Simulation summary

According to r²SCAN+U, potassium monoferrite (KFeO2) (No. 122) has an E_form of -1.80 eV/atom. When KFeO2 (Pbca) is measured, the formation enthalpy is -691 kJ/mol (298 K, thermochemical tables).

According to r²SCAN+rVV10, IrPdZn2S5 (No. 6) has an E_form of -0.58 eV/atom.

According to r²SCAN+rVV10, Ir2OS3 (No. 8) has an E_form of -0.56 eV/atom.

At the r²SCAN level, caesium auride (CsAu) (No. 198) shows an E_form of -0.30 eV/atom.

According to r²SCAN+rVV10, Mn7As3 (No. 129) has an E_form of -0.34 eV/atom.

At the r²SCAN+rVV10 level, Au2SbI (P21/m) shows an E_form of -0.07 eV/atom.

At the r²SCAN+rVV10 level, VSb3S6 (No. 11) shows an E_form of -0.54 eV/atom.

According to r²SCAN, Si4CN4 (No. 4) has an E_form of -1.00 eV/atom.

According to r²SCAN, Al4BC (No. 156) has an E_form of 0.08 eV/atom.

According to r²SCAN, ZrAl2O5 (No. 2) has an E_form of -3.39 eV/atom.

At the r²SCAN level, WIn3O6 (No. 6) shows an E_form of -1.83 eV/atom.

At the r²SCAN+rVV10 level, Cu4Y2As5 (No. 139) (NSP calculation) shows an E_form of -0.68 eV/atom.